DFT results

rhombohedral Ag₂NbO₆Ta (R3̄, rhombohedral) by PBEsol → volume 12.0 A^3/atom
orthorhombic O₆Pb₂SbV (Amm2, orthorhombic) by PBEsol → volume 12.9 A^3/atom
rhombohedral CsGeI₃, +1% biaxial strain in the (11-20) plane by MACE-MPA-0 (machine-learned potential) → volume 46.7 A^3/atom [expt.: unstrained CsGeI3 (R3m): volume = 42.79 Å³/atom (293 K, diffraction)]
monoclinic Fe₂LuO₄ (C2/m, monoclinic), -2% biaxial strain in the (001) plane by PBE → volume 12.1 A^3/atom [expt.: unstrained Fe2LuO4 (R-3m): volume = 12.34 Å³/atom (diffraction)]
cubic B₃Eu₄N₆Na (Im3̄m, cubic) by PBE+U → volume 15.4 A^3/atom
K2NiF4-type O₄Sr₂Zr, at 4 GPa by rigid-ion Morse (force field) → volume 15.4 A^3/atom
tetragonal CCo₃Fe₃Ga₂ (P4mm, tetragonal), +1% biaxial strain in the (001) plane by PET-OMat-S (machine-learned potential) → volume 11.2 A^3/atom
hexagonal ordered Sn₀.₅Ge₀.₅ (P6₃mc, hexagonal), +1.6% uniaxial strain along [11-20] by LDA → volume 27.5 A^3/atom
Sr3ZrTiRuO9 (P3m1), -0.8% uniaxial strain along [0001] by MACE-MPA-0 (machine-learned potential) → volume 13.2 A^3/atom
tetragonal GeP₄Si₂Zn (I4̄, tetragonal) by MACE-MPA-0 (machine-learned potential) (remark: doubtful: it relaxed to a cell whose proportions differ from the given one's by over 8%) → volume 20.4 A^3/atom
rhombohedral ordered ZnS₀.₆Se₀.₄ (R3m, rhombohedral), -1.5% biaxial strain in the (10-10) plane by LDA → volume 19.5 A^3/atom
orthorhombic ordered Sn₀.₅Si₀.₅O₂ (Pmmm, orthorhombic) by PET-OMat-S (machine-learned potential) → volume 10.4 A^3/atom
orthorhombic Al₂LaO₆Sc (Imm2, orthorhombic) by WC → volume 10.3 A^3/atom
La2TiBiO6 (R3), at 4 GPa by MACE-MPA-0+D3(BJ) (machine-learned potential) (remark: doubtful: it relaxed to a cell whose proportions differ from the given one's by over 8%) → volume 13.9 A^3/atom
Ti3Al (P63/mmc), +1% uniaxial strain along [0001] by r2SCAN → volume 16.6 A^3/atom [expt.: unstrained Ti3Al (P63/mmc): volume = 16.72 Å³/atom (300 K, diffraction)]
hexagonal ordered W₀.₅Mo₀.₅N (P6₃/mmc, hexagonal), +0.75% biaxial strain in the (0001) plane by PBE → volume 10.3 A^3/atom
VPt2Se6 (P-3m1) by PBE+D3(BJ) → volume 20.0 A^3/atom
trigonal AgCoNi (P3m1, trigonal) by vdW-DF (remark: doubtful) → volume 14.2 A^3/atom
orthorhombic GeO₄Te (Cmmm, orthorhombic), at 20 GPa by PBEsol → volume 10.9 A^3/atom
Ga5AlAs6 (Cm), -0.5% biaxial strain in the (001) plane by CHGNet 0.3.0 (machine-learned potential) → volume 23.7 A^3/atom
rhombohedral As₆Ga₂In₅P (R3m, rhombohedral) by GFN1-xTB (tight binding) → volume 26.1 A^3/atom
rhombohedral LaSm (R3̄m, rhombohedral), +1.5% uniaxial strain along [1-100] by PET-OMat-S (machine-learned potential) → volume 35.7 A^3/atom
hexagonal S₂Sn (P6₂22, hexagonal) by PBEsol → volume 36.3 A^3/atom
trigonal GeO₄Zr (P321, trigonal), at 0.5 GPa by r2SCAN → volume 21.2 A^3/atom [expt.: GeO4Zr (I41/a) at ambient pressure: volume = 10.41 Å³/atom (diffraction)]